Simulation summary

Compound	Symmetry	Case	Theory	Remark	Result	experiment
Y5InTe4	-	(001) film, about 9 Å thick (on the ordered crystal's own axes)	HSE	-	theoretical band gap Eg 0.0 eV	-
orthorhombic Ca₃SiO	Imma	-	HSE	-	theoretical width of the largest electronic gap close to EF 0.587 eV; theoretical HOMO-LUMO gap 0.587 eV	band gap = 0.87 eV (powder, diffuse reflectance)
(010)-oriented monoclinic GaAlBAs₃ surface	Cm	9.4 Å film	r²SCAN	-	E_vac − E_CBM 4.3 eV	-
cubic Nb₆PtAl	Pm-3	-	r²SCAN	-	mean density of states in a window of roughly ±0.4 eV centred on EF 1.133 states/eV per atom	-
Ba2AlTe4	P21/m	Br substituting for Te (site 1 of 3), 1 in 16	MACE-MPA-0 (machine-learned potential)	-	energy of substitution -1.4 eV	-
(110)-oriented cubic Mn₂CoSb surface	F-43m	4.2 Å film	PBEsol+SOC	-	surface energy 1.6 J/m2	-
tetragonal Tl₄PbTe₃	I4/mcm	bromine substitutional on tellurium (BrTe) (8-fold site), 1 in 12	r²SCAN	-	a-axis lattice constant 8.896 Å; lattice parameter c 13.45 Å; average distance from the impurity site to the 8 nearest atoms 3.468 Å; ΔV_atom/V_atom -0.360 %	-
tetragonal LiCuAg₂Cl₄	I-42m	-	GFN1-xTB (tight binding)	-	bulk modulus 41 GPa	-
monoclinic SiSTe	P2₁/c	-	PET-OMAD-S+D3(BJ) (machine-learned potential)	without LO-TO splitting	highest-frequency Γ mode without LO–TO splitting 557 cm-1	-
monoclinic Ir₂Al₈Ge	C2/m	-	HSE	-	theoretical band gap Eg 0.0 eV	-
rhombohedral Cd₅Zn₂Se₃Te₄	R3m	antimony substitutional on selenium (SbSe) (site 2 of 3), 1 in 9	r²SCAN	doubtful	total spin moment per cell 0.161 μ_B; largest atomic spin magnetic moment 0.019 μ_B	-
Ca2LaZn2Ga2	R-3m	-	SG4	-	mean density of states in a window of roughly ±0.2 eV centred on EF 0.503 states/eV per atom	-
perovskite cesium calcium hydride	Pm-3m	-	GGA-PBEsol	-	average volume per atom 19 A^3/atom	-
orthorhombic WMo₂Ru₅	Fmm2	-	GAM	-	mean density of states in a window of roughly ±0.4 eV centred on EF 0.889 states/eV per atom	-
(10-10)-oriented hexagonal CaZnGe surface	P-62m	11.9 Å film	LDA	-	theoretical band gap Eg 0.0 eV	-
(001)-oriented orthorhombic Ti₂NbAl₉ surface	Immm	17.2 Å film	r²SCAN	-	surface energy 2.0 J/m2	-
orthorhombic YCu₂Si₂	Fmmm	-	GGA-PBEsol	-	mean density of states in a window of roughly ±0.4 eV centred on EF 0.226 states/eV per atom; Voigt–Reuss–Hill shear modulus 79.57 GPa; Young's modulus E in the Hill approximation 198.1 GPa; isotropic Poisson ratio (VRH) 0.245; longitudinal wave speed cL in a polycrystal 6.304 km/s; polycrystalline transverse sound velocity 3.664 km/s	-
hexagonal Hf₆PtIn₂	P-62m	neutral indium antisite on the hafnium site (InHf) (14-fold site), 27-atom cell	HSE	-	mean density of states in a window of roughly ±0.4 eV centred on EF 0.572 states/eV per atom	-
monoclinic ZrSnS₄	C2/c	ultrathin sheet, 1 layer	rev-vdW-DF2	-	E_f -1.0 eV atom⁻¹	-
TiV2	Fd-3m	neutral V vacancy, 24-atom cell, Ti-rich	OFR2	-	defect formation energy 1.0 eV	-
Pd4Al	P213	(001) surface, 9.9 Å film	MS-B86bl	-	electron work function 4.4 eV	-
monoclinic KGaSe₂	C2/c	sulfur substitutional on selenium (SSe), 1 in 16	HSE	-	theoretical width of the largest electronic gap close to EF 3.414 eV; theoretical HOMO-LUMO gap 3.414 eV	-
tetragonal Fe₆CoNi₃	P4mm	silver substitutional on iron (AgFe) (site 1 of 6), 16.7% Ag	rev-vdW-DF2	doubtful: the cells may differ in a second way, such as a distortion that only some of them made, so their differences needn't come from the stated change	mean density of states in a window of roughly ±0.4 eV centred on EF 1.021 states/eV per atom; spin polarization ratio near the Fermi energy -61.31 %	-
AlB2-type yttrium disilicide	-	magnesium substitutional on yttrium (MgY), 1 in 8	r²SCAN	-	mean density of states in a window of roughly ±0.4 eV centred on EF 0.486 states/eV per atom	-
monoclinic CaSc₂Zn₉	C2/m	aluminum substitutional on zinc (AlZn) (site 2 of 3), 1 in 27	r²SCAN+SOC	-	mean density of states in a window of roughly ±0.4 eV centred on EF 0.515 states/eV per atom	-
tetragonal MnFe₂ZnN	P4/mmm	-	HSEsol	-	average volume per atom 11 A^3/atom	-
(110)-oriented orthorhombic RbUAuTe₃ surface	Cmcm	12.5 Å film	LDA	-	magnetic moment per atom 0.3 μB/atom	-
monoclinic Ba₆SSe₃Te₂	C2/m	-	r²SCAN+D3(BJ)	-	theoretical width of the largest electronic gap close to EF 2.097 eV; theoretical HOMO-LUMO gap 2.097 eV	-
cubic Y₆In₂N	Fm-3m	germanium substitutional on indium (GeIn), 1 in 8	optB88-vdW	-	mean density of states in a window of roughly ±0.4 eV centred on EF 0.754 states/eV per atom	-
(100)-oriented monoclinic RbLiZnO₂ surface	C2/m	14.3 Å film	HSE	-	surface energy 0.5 J/m2	-
rhombohedral CaB₂SnO₆	R-3	neutral boron vacancy defect (VB), 40-atom cell, from the pure elements	HSE	doubtful: it includes the strain energy of another functional's geometry	defect formation energy 11.2 eV	-
Sc4SbS2	P21/m	-	r²SCAN	-	a-axis lattice constant 3.813 Å; cell length b 12.37 Å; lattice parameter c 6.351 Å	-